{"compound": "VNbC2", "space_group": "C2/m", "method": "PET-OMAD-S (machine-learned potential)", "mean atomic volume [A^3/atom]": 9.9}
{"compound": "Fe2PtPd", "space_group": "Pmmm", "method": "PBEsol", "mean atomic volume [A^3/atom]": 13.3}
{"compound": "Li2MgMn3O8", "space_group": "R-3m", "method": "PET-OMat-S (machine-learned potential)", "mean atomic volume [A^3/atom]": 10.3}
{"compound": "CuNi11Al4", "space_group": "Pm-3m", "method": "PBE", "mean atomic volume [A^3/atom]": 11.5}
{"compound": "ordered Ge0.25Si0.75O2", "space_group": "P-4", "method": "PBEsol", "mean atomic volume [A^3/atom]": 15.2}
{"compound": "Hf2PtNiGe2", "space_group": "R3m", "method": "SevenNet-0 (machine-learned potential)", "mean atomic volume [A^3/atom]": 18.2}
{"compound": "ZrNbN2", "space_group": "P-6m2", "method": "PBE", "mean atomic volume [A^3/atom]": 11.4}
{"compound": "fcc gold", "experiment": "volume 16.88 Å³/atom (293 K, diffraction)", "method": "PBEsol", "mean atomic volume [A^3/atom]": 17.0}